First-principles data

chalcopyrite AgAlS2 (110) surface, slab: large; the study of adsorption in HSE06+D4 (starting from r2SCAN's structures); CO adsorption energy (HSE06+D4) -0.65 eV
lambda-Ta2O5; DFT-HSE06; calculated direct band gap 3.77 eV; calculated E_gap with SO coupling 3.74 eV; density 8.53 g/cc; formation energy ΔE_cp relative to the most competing phases 22 meV/atom; vs experimental value: Ta2O5 (Amm2): band gap = 4.0 eV (powder, diffuse reflectance); Ta2O5 (orthorhombic): band gap = 4.1 eV; Ta2O5 (α, orthorhombic (low)): density = 8.3 g/cm³
Nb3PdPt6Au2 intermetallic [Cm, no. 8]; DFT-r2SCAN; shear modulus G 79 GPa; elastic modulus 212 GPa
tetragonal LaVO4 [I41/amd]; r2SCAN+U; total magnetic moment per atom 0.0 μB/atom